Simulation summary

crystal, space group, case, method, result, lab value
ordered YSn₀.₅Ge₀.₅, Amm2, 1:1 superlattice, r2SCAN meta-GGA, density 6.091 g/cm³; mean distance to the nearest neighbour 2.926 Å; lattice constant a 4.112 Å; lattice constant b 4.408 Å; lattice constant c 11.11 Å; mean distance from Sn to its 9 nearest neighbours 3.079 Å, -
KEuO2, R-3m, -, DFT (PBEsol), density 5.605 g/cm³; mean distance to the nearest neighbour 2.456 Å; lattice constant a 3.523 Å; lattice constant c 18.45 Å; mean distance from K to its 6 nearest neighbours 2.789 Å, "density 5.47 g/cm³ (α-NaFeO2 type, powder, directly measured, not X-ray density), a = 3.53, c = 18.58 Å (α-NaFeO2 type, X-ray powder diffraction)"
C2 Cr2 Ga1 Sn1 V2, P3̄m1, 2:2 superlattice, DFT (PBEsol), density 7.250 g/cm³; mean distance to the nearest neighbour 2.169 Å; lattice constant a 2.964 Å; lattice constant c 25.18 Å; mean distance from Ga to its 12 nearest neighbours 2.805 Å; mean distance from Sn to its 12 nearest neighbours 2.889 Å, -
As1 Bi1 In1 P1, R3m, 4:4 superlattice, DFT (PBEsol), density 7.633 g/cm³; mean distance to the nearest neighbour 2.799 Å; lattice constant a 3.913 Å; lattice constant c 84.59 Å; mean distance from As to its 6 nearest neighbours 2.909 Å; mean distance from P to its 6 nearest neighbours 2.829 Å, -
palladium silver gold selenide (PdAgAuSe), C2/m, 2:2 superlattice, r2SCAN meta-GGA, density 10.80 g/cm³; mean distance to the nearest neighbour 2.536 Å; lattice constant a 5.715 Å; lattice constant b 8.955 Å; lattice constant c 11.79 Å; β of the conventional cell 90.05 °, -
TaTiW₂ intermetallic, P4/mmm, 1:1 superlattice, r2SCAN meta-GGA, density 15.06 g/cm³; mean distance to the nearest neighbour 2.774 Å; lattice constant a 4.528 Å; lattice constant c 3.207 Å; mean distance from Ti to its 8 nearest neighbours 2.774 Å; mean distance from Ta to its 8 nearest neighbours 2.774 Å, -
CoCuPtAl₂ intermetallic, Pmn2₁, 2:2 superlattice, r2SCAN meta-GGA, density 9.453 g/cm³; mean distance to the nearest neighbour 2.464 Å; lattice constant a 2.782 Å; lattice constant b 7.075 Å; lattice constant c 13.26 Å; mean distance from Cu to its 12 nearest neighbours 2.653 Å, -
quaternary Heusler MnFeCoGa, F-43m, 1 + 1 superlattice, r2SCAN meta-GGA, density 8.255 g/cm³; mean distance to the nearest neighbour 2.501 Å; lattice constant a 5.775 Å; mean distance from Mn to its 8 nearest neighbours 2.501 Å; mean distance from Fe to its 8 nearest neighbours 2.501 Å, MnFeCoGa (F-43m): a = 5.81 Å (powder XRD)